Simulation summary

MACE-MPA-0 (machine-learned potential) predicts that SnSi2CGe2 (Imm2, no. 44) (+1.2% biaxial strain parallel to (100)) has a volume of 19.8 Å³/atom.
DFT-PBEsol gives ordered Ba0.25Sr0.75F2 (R-3m, no. 166) (-0.5% biaxial strain parallel to (0001)) a lattice constant a of 4.135 Å, a lattice constant c of 40.86 Å, a density of 4.547 g/cm³, a mean distance to the nearest neighbour of 2.501 Å, a shortest distance from Sr to its first shell of neighbours of 2.480 Å and a longest distance from Sr to its first shell of neighbours of 2.521 Å.
DFT-HSE06 gives CuScSn2O6 (R3, no. 146) (at the lattice parameters of CuAlSn2O6) a calculated band gap of 1.75 eV.
PW91 predicts that NaCl-type NaI (external pressure of 0.5 GPa) has a calculated band gap of 3.68 eV. Experimentally, NaI (Fm-3m) at ambient pressure has a band gap of 5.8 eV.
DFT-PBEsol predicts that GaY2N3 (P3m1, no. 156) has a calculated band gap of 0.94 eV.
DFT-HSE06 predicts that hexagonal diamond Si (P63/mmc, no. 194) has a calculated band gap of 1.08 eV. In experiments on it, the optical gap is 1.2 eV (4H, single crystal).
DFT (LDA) predicts that BaAlGeH (P3m1, no. 156) (-2.25% [0001] uniaxial strain) has a calculated band gap of 0.59 eV.
MACE-MPA-0 (machine-learned potential) predicts that ordered In0.25Al0.75N (Cm, no. 8) has a volume of 11.9 Å³/atom.
DFT-PBEsol predicts that Ni5CuSn6 (P-3m1) has an energy of formation of -0.27 eV/atom.
PBE+D3(BJ) gives GeSSe (P3m1, no. 156) (remark: without LO-TO splitting) a top optical phonon of 351 cm-1.
rev-vdW-DF2 predicts that ordered Hf0.75Zr0.25S2 (C2/m, no. 12) (+3% [001] uniaxial strain) has a calculated band gap of 0.79 eV.
DFT (LDA) gives a nanosheet of ordered W0.25Mo0.75O3 (uniaxial ΔL/L0 = +2% along the in-plane direction orthogonal to a shortest lattice vector) (remark: doubtful) a work function of 8.30 eV.
PET-OMat-S (machine-learned potential) predicts that InGa5N3Sb3 (Cm) has a volume of 21.2 Å³/atom.
DFT-PBE predicts that MgMnTe2 (P-3m1) (remark: not the ground state) has a volume of 25.8 Å³/atom.
DFT-PBEsol gives 2H-AlN (+2% [0001] uniaxial strain) a hole mass (harmonic mean over directions) of 0.727 m_e, an energy relative to the unstrained cell of 4.073 meV/atom and a uniaxial stress, positive in tension of 6.263 GPa.
DFT-PBEsol gives Zn2PdAl (F-43m, no. 216) (remark: without LO-TO splitting) a top optical phonon of 250 cm-1.
GFN1-xTB (tight binding) predicts that ordered WS1.75Se0.25 (P3m1, no. 156) (-1% [11-20] uniaxial strain) (remark: doubtful: it relaxed to a cell whose proportions differ from the given one's by over 8%) has a volume of 17.1 Å³/atom.
DFT-PBE gives Pd2Pt3Ni3 (Pmmm) a density of states within about 0.2 eV of the Fermi level of 1.589 states/eV per atom, a spin polarisation near the Fermi level of -44.68 % and a largest spin moment on one atom of 0.745 μB.
DFT-PBE predicts that ordered AlAs0.5Sb0.5 (P3m1, no. 156) has an elastic constant C33 of 121.0 GPa, an elastic constant C44 of 26.18 GPa, a Poisson's ratio (Hill average) of 0.260, a Vickers hardness (empirical estimate) of 4.855 GPa, a longitudinal speed of sound in a polycrystal of 5.050 km/s and a transverse speed of sound in a polycrystal of 2.878 km/s.
DFT-r2SCAN gives NaNbN2 (R-3m, no. 166) (+3% biaxial strain parallel to (0001)) a lattice constant a of 3.219 Å, a lattice constant c of 16.66 Å, a density of 4.797 g/cm³, a mean distance to the nearest neighbour of 2.237 Å, a shortest distance from Na to its first shell of neighbours of 2.530 Å and a longest distance from Na to its first shell of neighbours of 2.530 Å. In experiments on unstrained NaNbN2 (R-3m), a = 3.144, c = 16.942 Å (single crystal, single-crystal diffraction).
r2SCAN+D3(BJ)-ATM predicts that ZrPtS2Se2 (P2/m, no. 10) has a hole mass (harmonic mean over directions) of 0.590 m_e.
WC gives Cu3Au-type VPt3 (-1.5% biaxial strain parallel to (111)) a density of states within about 0.2 eV of the Fermi level of 1.099 states/eV per atom, a mean Fermi velocity of 2.607 10⁵ m/s, a spin polarisation near the Fermi level of 72.38 % and a largest spin moment on one atom of 1.404 μB. When unstrained VPt3 (phase not stated) is measured, the ordered moment is 1 μB (for V, 1.7 K, atomically ordered).
DFT-PBEsol gives CoPt2Si6 (I4/mmm) (+6.75% shear strain between [100] and [001]) a mean distance to the nearest neighbour of 2.376 Å, a shortest distance from Co to its first shell of neighbours of 2.315 Å and a longest distance from Co to its first shell of neighbours of 2.350 Å.
DFT-PBE gives hexagonal-diamond Ge (-2% biaxial strain parallel to (0001)) a strain normal to the (0001) plane of 0.628 %.
PBE+D3(BJ) predicts that WMo2VSO7 (Cm, no. 8) has a volume of 12.2 Å³/atom.
HSE06@PBE predicts that calcite-type SrCO3 (-3% [1-100] uniaxial strain) has a calculated band gap of 6.54 eV.
Stillinger-Weber (force field) gives Cd6S5Te (P3m1, no. 156) (-2.25% biaxial strain parallel to (0001)) a volume of 25.4 Å³/atom.
DFT-PBE predicts that pyrargyrite Ag3SbS3 (external pressure of 0.5 GPa) has a hole mass (harmonic mean over directions) of 0.527 m_e.
DFT-PBEsol predicts that NaCu3O2 (R-3m, no. 166) has a volume of 14.4 Å³/atom.
MACE-MPA-0 (machine-learned potential) predicts that LiAgTa2O6 (R3, no. 146) (-1.5% biaxial strain parallel to (0001)) has a volume of 11.7 Å³/atom.
PET-OMat-S (machine-learned potential) predicts that Ni2AlGe (Fm-3m, no. 225) has a bulk modulus of 150 GPa.
DFT-r2SCAN gives Lu2CuGa8 (P4/mmm, no. 123) (remark: without LO-TO splitting) a top optical phonon of 224 cm-1.